First-principles data

PBE gives a (0 0 1) slab of rocksalt YS (13.8 Å film) a mean nearest-neighbor separation of 2.715 Å, a slab thickness d between the centres of the outermost atoms of 11.47 Å and a minimum nearest-neighbour distance of 2.640 Å.

r²SCAN+rVV10 predicts that a neutral vacant N site (site 1 of 2) in hexagonal BN [P-6m2] (36-atom cell) has an average displacement of first-nearest-neighbor atoms away from the defect site of -0.076 Å and a maximum host-atom displacement Δr_max of 0.076 Å.

HSE06@PBE predicts that the (110) surface of zinc-blende ZnS [F-43m] (5.8 Å film) has an E_vac − E_CBM of 3.3 eV. Experiment gives the (110) surface of ZnS (F-43m) an electron affinity of 3.8 eV ((110) face, photoemission ionisation energy minus band gap).

LDA gives a substitutional Cu impurity at the Ni site (site 6 of 6) in orthorhombic Ti2TaNi6Pt3 [Pmm2] (8.33% Cu) an a-axis lattice constant of 3.731 Å, a b lattice parameter of 3.718 Å, a lattice parameter c of 10.83 Å, an avg. dopant–NN distance (12 neighbors) of 2.624 Å and a lattice volume change on a per-atom basis of 0.561 %.